BaSc2B2O7 (space group R32) by DFT-PBEsol -> E_f -3.00 eV per atom
IrGa3 (space group P4_2/mnm) by DFT-PBEsol -> lattice parameter a 6.509 Å, lattice constant c 6.607 Å [measured: a = 6.462, c = 6.569 Å (powder XRD)]
BiSbTe3 (space group C2/m) by MACE-MPA-0 (machine-learned potential) -> mean atomic volume 35.7 Å³ per atom
ordered Si0.5Ge0.5 (space group Pmm2), C on the Ge site (C_{Ge}) (site 3 of 4), 1 in every 12 substituted by DFT (LDA) -> substitution energy 1.60 eV
Zn4Si3GeN8 (space group P1), neutral N monovacancy (V_{N}) (site 2 of 8), 32-site supercell, all Δμ = 0 relative to the elemental phases by DFT-PBEsol -> ΔEf 4.13 eV
TaNbP2O10 (space group P4mm) by HSE06@PBE -> calculated max. energy gap near EF 5.248 eV, calculated E_LUMO − E_HOMO 5.248 eV
Au2Na (space group Fd-3m), neutral Na monovacancy (V_{Na}), 24-atom supercell by DFT-PBEsol -> density of electronic states g(E) within roughly 0.4 eV on either side of the Fermi level 0.252 states/eV per atom
CoPdNi (space group I4mm) by EAM (force field) -> min. optical phonon freq. at Γ (imag. as negative) 136.6 cm^-1
ordered GaTe0.5Se0.5, free-standing 2D crystal, in-plane strain εxx = εyy = +0.5% by DFT-PBE -> calculated max. energy gap near EF 1.251 eV, calculated E_LUMO − E_HOMO 1.251 eV
ordered Sn0.5Si0.5O2 (space group Cmmm), neutral Si monovacancy (V_{Si}), 24-atom supercell by DFT-r2SCAN -> total spin moment per cell 3.999 μ_B, maximum spin magnetic moment on a single atom 0.533 μ_B
In2GaP2As (11-20) surface (space group P3m1), film thickness 4.1 Å by SevenNet-0 (machine-learned potential) -> surface energy γ 0.42 J m⁻²
CoAl (space group P-6m2), (11-20) surface, 4.1 Å film by DFT (LDA) (remark: doubtful) -> spin polarization near the Fermi level -53.81 %